DFT results

Q: What does DFT (r2SCAN) give for LaP2 (Fm-3m)?
A: The volume is 27 Å3/atom.
As measured, LaP2 (Cc) has a volume of 22.77 Å³/atom (diffraction).

Task: estimate the DFT-PBEsol result for Co5Al4 (No. 139) (-3% isotropic strain within the (001) plane).
Answer: volume 11 Å3/atom

Task: estimate the DFT-PBEsol result for Li3PTe2S2 (Pc).
Answer: volume 24 Å3/atom

Q: What does PET-OMat-S (machine-learned potential) give for TaNi2Al2Ge (I4/mmm)?
A: The volume is 14 Å3/atom.

Task: estimate the PET-OMAD-S (machine-learned potential) result for BaZn2As2 (No. 164).
Answer: volume 24 Å3/atom
Experiment gives BaZn2As2 (Pnma) a volume of 23.19 Å³/atom (diffraction).

Task: estimate the DFT (r2SCAN) result for YPd (No. 63).
Answer: volume 22 Å3/atom

Q: What does r2SCAN+rVV10 give for Zr2HfS2Se4 (No. 156)?
A: The volume is 25 Å3/atom.

Q: What does r2SCAN+rVV10+SOC give for C2H4O2SSe (No. 7) (at a pressure of 6 GPa)?
A: The volume is 9 Å3/atom.
When C2H4O2SSe (Pc) at ambient pressure is measured, the volume is 11.87 Å³/atom (173 K, diffraction).

Task: estimate the PET-OMAD-S+D3(BJ) (machine-learned potential) result for massicot (lead monoxide) (uniaxial strain ∥ [001]: +1.6%).
Answer: volume 18 Å3/atom
When unstrained PbO (Pbcm) is measured, the volume is 19.08 Å³/atom (diffraction).

Q: What does DFT-PBEsol give for ordered Zn0.5Cd0.5S0.25Se0.25Te0.5 (No. 38)?
A: The volume is 27 Å3/atom.

Q: What does DFT (r2SCAN) give for WV3O8 (No. 65) (+2% isotropic strain within the (001) plane)?
A: The volume is 11 Å3/atom.

Q: What does DFT-PBEsol give for Sr4AuZn3 (No. 25)?
A: The volume is 30 Å3/atom.

Q: What does DFT-PBEsol give for PbZnSe2 (Pmc21)?
A: The volume is 29 Å3/atom.

Task: estimate the DFT (r2SCAN) result for V4N3 (No. 139).
Answer: volume 9 Å3/atom

Task: estimate the DFT-PBEsol result for ordered In0.5Al0.5As (No. 156).
Answer: volume 25 Å3/atom

Q: What does DFT-PBEsol give for La2CrCu3P4 (P-4m2)?
A: The volume is 16 Å3/atom.

Task: estimate the TPSS result for Ba2ScBiO6 (Fm-3m).
Answer: volume 15 Å3/atom

Task: estimate the PET-OMAD-S (machine-learned potential) result for Y4SnGeSe2 (P2/m).
Answer: volume 25 Å3/atom

Q: What does DFT (r2SCAN) give for MgPbSe2 (No. 12)?
A: The volume is 25 Å3/atom.

Q: What does hybrid DFT (HSE06) give for ordered Ta0.5Nb1.5CoSi2 (No. 5)?
A: The volume is 14 Å3/atom.

Task: estimate the hybrid DFT (HSE06) result for Cs3SO4H (No. 215) (uniaxial strain ∥ [111]: -1%).
Answer: volume 24 Å3/atom

Q: What does DFT (r2SCAN) give for Sc4Ga3Ge (Pmm2)?
A: The volume is 20 Å3/atom.

Q: What does DFT (r2SCAN) give for C4H4As8 (P21/c) (at 12 GPa)?
A: The volume is 13 Å3/atom.

Task: estimate the PET-OMAD-S (machine-learned potential) result for Sr2IrPt3In4 (No. 115) (at a pressure of 1.5 GPa).
Answer: volume 22 Å3/atom